In experiments on Ag (Fm-3m), the density is 10.5 g/cm³ (pure). We ran DFT-PBEsol on metallic silver (Ag) (space group R-3m) and found that its a is 2.850 Å, its c-axis lattice parameter is 21.29 Å, its crystal density is 10.76 g/cc and its avg. NN distance rNN is 2.850 Å.
When ordered Zr₀.₅Ti₀.₅Si (space group Pmn2₁) (-2% biaxial strain in the (010) plane) is calculated with DFT-PBE, the a is 3.655 Å, the unit-cell parameter b is 6.890 Å, the c-axis lattice parameter is 5.080 Å, the crystal density is 5.069 g/cc, the avg. NN distance rNN is 2.515 Å and the shortest Zr–neighbor distance in the first coordination shell is 2.665 Å.
Experimentally, unstrained TiO2 (rutile, P42/mnm) has a density of 4.2 g/cm³ (specific gravity). We ran DFT-PBE on titanium(IV) oxide (TiO₂) (space group P3₁21) (-1% uniaxial strain along [0001]) and found that its a is 5.776 Å, its c-axis lattice parameter is 6.256 Å, its crystal density is 2.201 g/cc, its avg. NN distance rNN is 1.820 Å, its shortest O–neighbor distance in the first coordination shell is 1.820 Å and its maximum distance from O to its first-shell neighbors is 1.820 Å.
We ran DFT-r2SCAN on Ag₂Cu₃InSn₂ (space group Pm) and found that its a is 5.356 Å, its unit-cell parameter b is 4.192 Å, its c-axis lattice parameter is 6.465 Å, its crystal density is 8.750 g/cc, its avg. NN distance rNN is 2.649 Å and its cell angle beta (conventional cell) is 97.37 degrees.
We ran DFT-PBEsol on ordered W₀.₅Mo₀.₅Si₂ (space group P2) (-0.8% biaxial strain in the (010) plane) and found that its a is 6.534 Å, its unit-cell parameter b is 4.597 Å, its c-axis lattice parameter is 7.864 Å, its crystal density is 8.270 g/cc, its avg. NN distance rNN is 2.538 Å and its shortest Si–neighbor distance in the first coordination shell is 2.531 Å.
When CoNi₂Cu₃ (space group Pmmm) (-2% uniaxial strain along [010]) is calculated with DFT-PBE, the a is 2.548 Å, the unit-cell parameter b is 3.463 Å, the c-axis lattice parameter is 7.727 Å, the crystal density is 8.936 g/cc, the avg. NN distance rNN is 2.493 Å and the shortest Cu–neighbor distance in the first coordination shell is 2.521 Å.
We ran DFT-PBE on Pb₆S₅Se (space group P-3m1) (+2.4% biaxial strain in the (0001) plane) and found that its a is 4.372 Å, its c-axis lattice parameter is 20.42 Å, its crystal density is 7.283 g/cc, its avg. NN distance rNN is 3.037 Å, its shortest S–neighbor distance in the first coordination shell is 3.029 Å and its maximum distance from S to its first-shell neighbors is 3.033 Å.
We ran DFT-r2SCAN on Al₄NPSb₂ (space group R3m) (at 2 GPa) and found that its a is 3.897 Å, its c-axis lattice parameter is 39.06 Å, its crystal density is 3.845 g/cc, its avg. NN distance rNN is 2.286 Å, its shortest P–neighbor distance in the first coordination shell is 2.331 Å and its maximum distance from P to its first-shell neighbors is 2.393 Å.
In experiments on LaAu (Cmcm), a = 3.95, b = 11.2, c = 4.78 Å (on the paper's own axes). We ran DFT-r2SCAN on LaAu (space group Cmcm) (-1% biaxial strain in the (001) plane) and found that its a is 3.947 Å, its unit-cell parameter b is 11.43 Å, its c-axis lattice parameter is 4.877 Å, its crystal density is 10.14 g/cc, its avg. NN distance rNN is 3.163 Å and its shortest La–neighbor distance in the first coordination shell is 3.172 Å.
We ran DFT-r2SCAN on ordered Ge₀.₅Si₀.₅O₂ (space group P-6m2) and found that its a is 5.415 Å, its c-axis lattice parameter is 8.838 Å, its crystal density is 2.438 g/cc and its avg. NN distance rNN is 1.630 Å.
In the lab, Mg17La2 (P63/mmc) shows a = 10.38 Å (Ni17Th2 type). We ran DFT-PBE on Mg₁₇La₂ (space group P6₃/mmc) and found that its a is 10.36 Å, its c-axis lattice parameter is 10.15 Å, its crystal density is 2.434 g/cc, its avg. NN distance rNN is 3.053 Å, its shortest La–neighbor distance in the first coordination shell is 3.556 Å and its maximum distance from La to its first-shell neighbors is 4.009 Å.
We ran PBE+U on Ca₂CoMoO₆ (space group I4/m) and found that its a is 5.419 Å and its c-axis lattice parameter is 8.037 Å.
We ran DFT-PBE on Ge3Si3N8 (space group R-3m) and found that its a is 5.688 Å, its c-axis lattice parameter is 13.93 Å, its crystal density is 5.287 g/cc and its avg. NN distance rNN is 1.848 Å.
When unstrained ZnGeP2 (chalcopyrite, I-42d) is measured, a = 5.465, c = 10.708 Å (single crystal) and the density is 4.17 g/cm³. When chalcopyrite zinc germanium diphosphide (+1% uniaxial strain along [001]) is calculated with DFT-PBEsol, the a is 5.409 Å, the c-axis lattice parameter is 10.82 Å, the crystal density is 4.197 g/cc, the avg. NN distance rNN is 2.339 Å, the shortest Ge–neighbor distance in the first coordination shell is 2.336 Å and the maximum distance from Ge to its first-shell neighbors is 2.336 Å.
Experimentally, unstrained HfSiS (P4/nmm) has a = 3.52, c = 8 Å (diffraction). When HfSiS (space group P4/nmm) (+2% biaxial strain in the (001) plane) is calculated with DFT-PBEsol, the a is 3.573 Å, the c-axis lattice parameter is 7.826 Å, the crystal density is 7.933 g/cc, the avg. NN distance rNN is 2.620 Å, the shortest Hf–neighbor distance in the first coordination shell is 2.666 Å and the maximum distance from Hf to its first-shell neighbors is 2.776 Å.
We ran DFT-PBEsol on TaNbO₅ (space group Pm) and found that its a is 3.832 Å, its unit-cell parameter b is 3.847 Å, its c-axis lattice parameter is 6.762 Å, its crystal density is 6.129 g/cc, its avg. NN distance rNN is 1.919 Å and its cell angle beta (conventional cell) is 105.9 degrees.